Cd$_2$TeSe [P4/mmm] was studied in rev-vdW-DF2, where its elastic-constant Debye temperature T$_D$ equals 214.0 K.
Experimentally, CoFe (Pm-3m) has a net moment of 2.42 μB/atom (at room temperature, by vibrating sample magnetometry, on an annealed powder). Within r²SCAN, B2 CoFe [Pm$\bar{3}$m] ((001) in-plane biaxial strain of -2.4%) is found to have a net magnetization of 2.36 Bohr magnetons per atom.
Within GGA-PBEsol, Ir$_4$SiGe [P$\bar{6}$m2] is found to have a formation energy per atom of -0.18 eV atom⁻¹.
TiTa$_2$NbC$_4$ [P2/m] was studied in MACE-MPA-0 (machine-learned potential), where its V/N equals 11.0 Å^3/atom.